Th3Si2 (P4/mbm): theory against experiment

Density: experiment: 9.8 g/cm³ (D5a, calculated from lattice constants, X-ray) | calculated: DFT-PBE 9.77 g/cm³; DFT (r2SCAN) 9.71 g/cm³
Formation energy: experiment: -279.6 kJ/mol, or -0.5796 eV/atom (formation enthalpy, 298 K); -284.9 kJ/mol, or -0.5906 eV/atom (formation enthalpy, tetragonal, 298 K) | calculated: LAK -0.666 eV/atom; DFT (r2SCAN) -0.683 eV/atom; MS2 -0.583 eV/atom; RPA, on the r2SCAN structure -0.73 eV/atom; revPBE -0.652 eV/atom; DFT (LDA) -0.656 eV/atom; PBE0 -0.787 eV/atom; r2SCAN+rVV10 -0.691 eV/atom; r2SCAN+D4 -0.694 eV/atom; hybrid DFT (HSE06) -0.799 eV/atom; rev-vdW-DF2 -0.663 eV/atom; vdW-DF2 -0.5 eV/atom; DFT-PBE -0.658 eV/atom; DFT-PBEsol -0.688 eV/atom
Volume: experiment: 25.50 Å³/atom (diffraction) | calculated: BEEF-vdW 25.69 Å³/atom; DFT-PBEsol 24.71 Å³/atom; PBE0 25.61 Å³/atom; DFT-PBE 25.59 Å³/atom; r2SCAN+D4 25.46 Å³/atom; optB88-vdW 25.82 Å³/atom; vdW-DF2 27.75 Å³/atom; SevenNet-l3i5 (machine-learned potential) 25.63 Å³/atom; BLYP 27.09 Å³/atom; MS2 24.82 Å³/atom; DFT (LDA) 24.29 Å³/atom; hybrid DFT (HSE06) 25.63 Å³/atom; AM05 24.67 Å³/atom; DFT (r2SCAN) 25.72 Å³/atom